Computed values

- Br9 Rb3 Sb2 (P3̄m1): optB86b-vdW formation energy -1.2 eV per atom
- Au1 Hf1 (P4/nmm): PBEsol formation energy -0.6 eV per atom
- B2 Ca1 O8 Si2 (Pnma): r2SCAN0 formation energy -3.1 eV per atom
- wurtzite beryllium oxide (P6₃mc): rev-vdW-DF2 formation energy -2.9 eV per atom; vs experiment: formation enthalpy = -145.7 kcal/mol (bromellite)
- orthorhombic perovskite samarium scandate: rev-vdW-DF2 formation energy -3.7 eV per atom
- wittichenite BiCu₃S₃: revTPSS (remark: it relaxed far from the starting structure) formation energy -0.1 eV per atom; vs experiment: formation enthalpy = -209.9 kJ/mol (powder, 298 K, EMF with solid electrolyte)
- TeCl4 (C2/c): PBEsol formation energy -0.7 eV per atom; vs experiment: formation enthalpy = -323 kJ/mol, or -0.6695 eV/atom (298 K)
- cubic tantalum carbide: PET-OMat (a learned potential that was trained on PBE), at its own relaxed structure and not DFT's formation energy -0.6 eV per atom; vs experiment: formation enthalpy = -144.7 kJ/mol, or -0.7499 eV/atom (298 K)
- BeBr₂ (beryllium bromide) (Ibam): r2SCAN+D3 formation energy -1.1 eV per atom; vs experiment: formation enthalpy = -88.4 kcal/mol (298 K)
- hP12-tungsten diboride (P6₃/mmc): HSE06+D3 formation energy -0.4 eV per atom
- tetragonal bismuth oxyiodide (P4/nmm): BLYP (remark: it relaxed far from the starting structure) formation energy -0.9 eV per atom
- CrB-type yttrium monosilicide: PBE0 formation energy -0.9 eV per atom; vs experiment: formation enthalpy = -135 kJ/mol, or -0.698 eV/atom (298 K)
- half-Heusler hafnium nickel tin: OFR2 formation energy -0.7 eV per atom
- BaIrO3 (Pm-3m): HSEsol formation energy -1.6 eV per atom
- CoB (cobalt monoboride) (Pnma): BEEF-vdW, with its ensemble's spread formation energy -0.3 eV per atom
- YInO3 (P63cm): RPBE formation energy -2.4 eV per atom
- 2-MnP4 (P-1): OFR2 formation energy -0.4 eV per atom
- Cl1 O8 Pb2 Se2 V1 (P2₁): r2SCAN formation energy -1.5 eV per atom
- B20 RuGe (P2₁3): r2SCAN formation energy -0.3 eV per atom
- NaCl-type potassium bromide: r2SCANh formation energy -2.0 eV per atom; vs experiment: formation enthalpy = -94.12 kcal/mol (NaCl type, 298 K)
- double perovskite cesium sodium bismuth chloride: PBEsol formation energy -1.7 eV per atom
- B11 TiAu: r2SCAN formation energy -0.5 eV per atom
- Cu1 Ge1 La3 Se7 (P6₃): B3LYP formation energy -1.6 eV per atom
- Cs1 In1 Te2 (C2/c): revPBE formation energy -0.8 eV per atom
- Cd1 Ge2 Na2 Se6 (Cc): PBE0 formation energy -0.7 eV per atom
- Ca2N (R-3m): PBE+D3 formation energy -0.8 eV per atom
- L12 LaPd₃ (Pm3̄m): PBE formation energy -0.8 eV per atom
- ScNi (Pm-3m): AM05 formation energy -0.5 eV per atom; vs experiment: formation enthalpy = -89.3 kJ/mol (give or take 0.024, by direct synthesis calorimetry)
- half-Heusler HfPdSn: r2SCAN+rVV10, corrected for spin-orbit coupling formation energy -0.8 eV per atom
- rhombohedral potassium iodate (R3m): revPBE+D3 formation energy -1.0 eV per atom; vs experiment: KIO3 (monoclinic): formation enthalpy = -121.5 kcal/mol (298 K)
- B20 PtAl (P2₁3), on the r2SCAN structure: RPA formation energy -1.1 eV per atom; vs experiment: formation enthalpy = -199.9 kJ/mol, or -1.036 eV/atom (quoted from the de Boer and Pretorius compilations)
- CaAl2Si2O7(OH)2·H2O (Cmcm): r2SCAN0 formation energy -2.6 eV per atom; vs experiment: formation enthalpy = -1162.6 kcal/mol for CaAl2Si2O8(H2O)2 (lawsonite)